Formula, Symmetry, System, Functional, Remark, Result, observed
Yb7Pb3H2, No. 139, -, r2SCAN, -, density 10.12 g/cm³; energy above competing phases 55 meV/atom; cohesive energy 2.89 eV/atom; states at Fermi level 1.00 per eV per atom, -
ordered Ca3W0.5Mo0.5O6, No. 146, -, r2SCAN, -, formation energy -3.0 eV per atom, -
LaOS, No. 64, -, r2SCAN+rVV10, -, formation energy -2.9 eV per atom, -
LiBaNbO4, No. 129, -, r2SCAN, -, density 5.34 g/cm³; energy above competing phases 99 meV/atom; cohesive energy 5.96 eV/atom, -
SrAl2Se4, No. 40, start: r²SCAN, G0W0 from r2SCAN, -, least direct gap by G0W0 from r2SCAN 4.69 eV; excess of the least direct gap over the band gap by G0W0 from r2SCAN 0.08 eV, -
LiMnO2, Cm, -, r2SCAN+U+rVV10, -, formation energy -2.1 eV per atom, "LiMnO2 (Pmmn): formation enthalpy = -839.4 kJ/mol (powder, 300 K)"
HfPdAl, No. 194, -, r2SCAN, -, density 10.16 g/cm³; energy above competing phases 80 meV/atom; cohesive energy 5.37 eV/atom; states at Fermi level 0.59 per eV per atom, -
Os4Pt4In2P, P4/mmm, -, r2SCAN, -, formation energy 0.0 eV per atom, -
Sc2Co2Pb, No. 127, -, r2SCAN, -, volume 18 Å³ per atom, -
NaH5TeO6, No. 1, -, r2SCAN+rVV10, -, calculated least direct gap 4.01 eV, -
europium fluorobromide (EuBrF), No. 166, -, r2SCAN, the magnetic order is undecided, net magnetic moment 2.3 μB per atom, -
Dion–Jacobson layered perovskite CsLaTa2O7, -, -, r2SCAN, -, density 7.15 g/cm³; energy above competing phases 1 meV/atom; cohesive energy 6.89 eV/atom, -
K3CrS4, Fmm2, -, r2SCAN+rVV10, -, largest atomic moment 1.12 μB; magnetisation 0.05 T; size of the spin polarisation at Fermi level 100 %; lead of parallel spins over the best other order 9 meV per magnetic atom, -
LaCeTeF4, No. 160, -, HSE06, -, net magnetic moment 0.1 μB per atom, -
HfAsPS2, No. 156, -, r2SCAN+rVV10, -, density 5.10 g/cm³; energy above competing phases 44 meV/atom; cohesive energy 4.93 eV/atom, -
K3SbTe3, No. 198, -, HSEsol, -, net magnetic moment 0.0 μB per atom, -
K3Nb3O6(BO3)2, P31m, -, HSE06, -, calculated least direct gap 4.22 eV; density 3.82 g/cm³; energy above competing phases -12 meV/atom, -
PNH3Cl3, No. 8, -, r2SCAN+D4, -, density 1.93 g/cm³; energy above competing phases 107 meV/atom, -
PH2F3, No. 1, -, r2SCAN+D4, -, density 2.24 g/cm³; energy above competing phases 8 meV/atom, -
Ta2Co2In, No. 127, -, r2SCAN, -, density 12.89 g/cm³; energy above competing phases 67 meV/atom; cohesive energy 5.65 eV/atom; states at Fermi level 0.28 per eV per atom, -
zinc tin arsenide (ZnSnAs2), No. 33, -, PBE, -, density 5.28 g/cm³; energy above competing phases 13 meV/atom; cohesive energy 2.73 eV/atom; states at Fermi level 0.002 per eV per atom, "ZnSnAs2 (chalcopyrite, I-42d): density = 5.53 g/cm³ (pycnometric)"
La3RuIn, No. 221, -, r2SCAN, -, formation energy -0.4 eV per atom, -
MnPdF4, No. 65, -, HSE06, -, calculated least direct gap 2.53 eV; density 4.79 g/cm³, -
inverse spinel manganese cobaltite, No. 74, -, r2SCAN+U+rVV10, -, density 5.62 g/cm³, -
Cs4Ag3InTe4Cl2, C222, -, "PET-MAD, harmonic (on a structure that the potential relaxed and DFT didn't)", -, "lowest optical phonon at Γ (negative if imaginary) by a learned potential 18 cm⁻¹; highest phonon at Γ without the LO shift by a learned potential 168 cm⁻¹; lowest phonon among the waves that double the cell (negative if imaginary) by a learned potential 6 cm⁻¹; most imaginary phonon (negative, or 0 if there is none) by a learned potential 0 cm⁻¹; top of the phonon spectrum by a learned potential 171 cm⁻¹; mean phonon frequency by a learned potential 70 cm⁻¹", -
Gd2NCl3, No. 72, -, PBE, -, formation energy -2.1 eV per atom, -
double perovskite NaLa2TaO6, -, -, PBE, -, net magnetic moment 0.0 μB per atom, -
Co2CrTe4, No. 12, -, r2SCAN, -, density 7.43 g/cm³; energy above competing phases 53 meV/atom; cohesive energy 3.35 eV/atom; states at Fermi level 0.36 per eV per atom, -
PdMoF6, No. 148, -, r2SCAN+U, -, largest atomic moment 1.40 μB; magnetisation 0.00 T, -
C2N2S, No. 31, -, r2SCAN+D4, -, net magnetic moment 0.0 μB per atom, -
La2Mn2SiO7, P-421m, -, HSE06, -, net magnetic moment 0.0 μB per atom, -
Mg2ThBr6, No. 156, -, r2SCAN+rVV10, -, calculated least direct gap 0.74 eV, -